Simulation summary

hexagonal CsVTe₃ (space group P6₃/mmc, no. 194) by DFT (PBE) => maximum magnetic moment on an individual atom 0.91 Bohr magnetons, magnetic polarization J 0.00 T, magnitude of the spin polarization at the Fermi level 0.0 %, energy by which FM order is favored over the best competing order -3 meV per magnetic atom
monoclinic MgVO₃ (space group C2/m, no. 12) by r2SCAN meta-GGA => maximum magnetic moment on an individual atom 0.64 Bohr magnetons, magnetic polarization J 0.00 T, energy by which FM order is favored over the best competing order -82 meV per magnetic atom
orthorhombic K₂MnS₂ (space group Ibam, no. 72) by r2SCAN meta-GGA => maximum magnetic moment on an individual atom 4.06 Bohr magnetons, magnetic polarization J 0.00 T, energy by which FM order is favored over the best competing order -203 meV per magnetic atom; vs lab value: ordered moment = 2.279 μB (orthorhombic K2MnS2 type, single crystal, for Mn, 4 K, single-crystal neutron diffraction)
tetragonal MnZnAs (space group P4/nmm, no. 129) by r2SCAN meta-GGA => maximum magnetic moment on an individual atom 3.63 Bohr magnetons, magnetic polarization J 0.00 T, magnitude of the spin polarization at the Fermi level 0.0 %, energy by which FM order is favored over the best competing order -31 meV per magnetic atom
LaMn2AsF4 (space group I-4m2) by r2SCAN+U => maximum magnetic moment on an individual atom 4.37 Bohr magnetons, magnetic polarization J 0.00 T, energy by which FM order is favored over the best competing order -60 meV per magnetic atom
triclinic Rb₃MnO₃ (space group P1̄, no. 2) by r2SCAN meta-GGA => maximum magnetic moment on an individual atom 2.98 Bohr magnetons, magnetic polarization J 0.00 T, energy by which FM order is favored over the best competing order -48.2 meV per magnetic atom
monoclinic RuOF₂ (space group C2/m, no. 12) by r2SCAN+rVV10 => maximum magnetic moment on an individual atom 1.04 Bohr magnetons, magnetic polarization J 0.04 T, magnitude of the spin polarization at the Fermi level 6 %, energy by which FM order is favored over the best competing order -97 meV per magnetic atom
monoclinic Na₂CrF₄ (space group P2₁/c, no. 14) by r2SCAN+U+rVV10 (remark: the magnetic order is undecided) => maximum magnetic moment on an individual atom 3.09 Bohr magnetons, magnetic polarization J 0.54 T, energy by which FM order is favored over the best competing order 1 meV per magnetic atom
monoclinic CsCoO₂ (space group Cc, no. 9) by r2SCAN+U => maximum magnetic moment on an individual atom 2.72 Bohr magnetons, magnetic polarization J 0.00 T, energy by which FM order is favored over the best competing order -181.9 meV per magnetic atom; vs lab value: CsCoO2 (Cmce): ordered moment = 2.628 μB (for Co, 300 K, neutron powder diffraction)
Ba3SrFeO5 (space group Cmcm) by r2SCAN+U => maximum magnetic moment on an individual atom 3.36 Bohr magnetons, magnetic polarization J 0.00 T, energy by which FM order is favored over the best competing order -71 meV per magnetic atom
orthorhombic Ba₂CrP₂ (space group Ibam, no. 72) by r2SCAN meta-GGA => maximum magnetic moment on an individual atom 3.17 Bohr magnetons, magnetic polarization J 0.00 T, magnitude of the spin polarization at the Fermi level 0.0 %, energy by which FM order is favored over the best competing order -36.2 meV per magnetic atom
Ca4CoO5 (space group I4/m) by r2SCAN+U+rVV10 => maximum magnetic moment on an individual atom 2.65 Bohr magnetons, magnetic polarization J 0.00 T, energy by which FM order is favored over the best competing order -17 meV per magnetic atom